Simulation summary

crystal, symmetry, case, measured, theory, remark, result
hexagonal Ta3V2CN4, "P-6m2, No. 187", -, -, rev-vdW-DF2, -, density of states within about 0.4 eV of the Fermi level 0.409 states/eV per atom
tetragonal Sr2AlNbO6 (strontium aluminum niobate), "I4/m, No. 87", "neutral oxygen vacancy (V_O) (site 1 of 2), 40-atom supercell, referenced to the pure elements", -, optB88-vdW, doubtful: it includes the strain energy of another functional's geometry, formation energy 7.02 eV
monoclinic Ga4SiO8, "C2/m, No. 12", "(001) surface plane, 7.5 Å thick", -, MACE-MPA-0 (machine-learned potential), -, surface energy 1.10 J/m²
tetragonal VO (vanadium monoxide), "P4/nmm, No. 129", -, VO (Fm-3m): volume 8.57 Å³/atom (diffraction), SevenNet-l3i5 (machine-learned potential), doubtful: it relaxed to a cell whose proportions differ from the given one's by over 8%, volume 10.7 Å³ per atom
tetragonal Cs2MnF5, "P4/mmm, No. 123", "cobalt on the manganese site (Co_Mn), substituted fraction x = 1/4", -, HSE06, not the ground state, calculated gap between filled and empty levels 0.128 eV; net spin moment of the cell 16 μB; largest spin moment on one atom 3.760 μB
tetragonal LaPdGeP, "P4/nmm, No. 129", "(100) surface plane, 10.4 Å thick", -, HSE06, -, calculated band gap 0.00 eV
Ca2PdCuP2, P-6m2, "Zr substituting for Ca, 1 in 18", -, r²SCAN+SOC, doubtful: it includes the strain energy of another functional's geometry, substitution energy 0.16 eV
CsAuZnTe2, C2/m, "Cu substituting for Zn, 1 in 6", -, HSE06, -, calculated widest gap near the Fermi level 1.640 eV; calculated gap between filled and empty levels 0.182 eV; net spin moment of the cell 1 μB; largest spin moment on one atom 0.210 μB
K2HOBr, P21/m, "(100) surface, 19.0 Å film", -, PBEsol+D3, doubtful: it includes the strain energy of another functional's geometry, surface energy 0.30 J/m²
Ni3Si, Pm-3m, "Cr substituting for Si, 1 in 8", -, AM05, -, density of states within about 0.4 eV of the Fermi level 0.751 states/eV per atom; spin polarisation near the Fermi level 15.44 %; net spin moment of the cell 1.499 μB; largest spin moment on one atom 1.390 μB
Ba2AgO6I, R-3, "Br substituting for I, 1 in 4", -, PET-OMat-S+D3(BJ) (machine-learned potential), -, substitution energy 3.79 eV
monoclinic Ca2Ir2InSn3, "Cm, No. 8", "(010) surface plane, 8.7 Å thick", -, PBEsol, -, surface energy 1.20 J/m²
tetragonal Ti5Ru4Pd, "P4/mmm, No. 123", "(101) surface plane, 9.0 Å thick", -, PET-OMat-S (machine-learned potential), -, surface energy 2.52 J/m²
MgIr2Zn6, -, "slab model of the (11-20) surface, ~7 Å thick ({10-10} of the parent hexagonal lattice), outermost Zn replaced by Ag", -, PBEsol, -, density of states within about 0.2 eV of the Fermi level 0.407 states/eV per atom
ZrAu, P4/nmm, "Pd substituting for Au, 1 in 16", -, r2SCAN, -, substitution energy -0.11 eV
rhombohedral LaAuO, "R-3m, No. 166", "(11-20) surface plane, 4.1 Å thick", -, r2SCAN, -, ionization energy 4.07 eV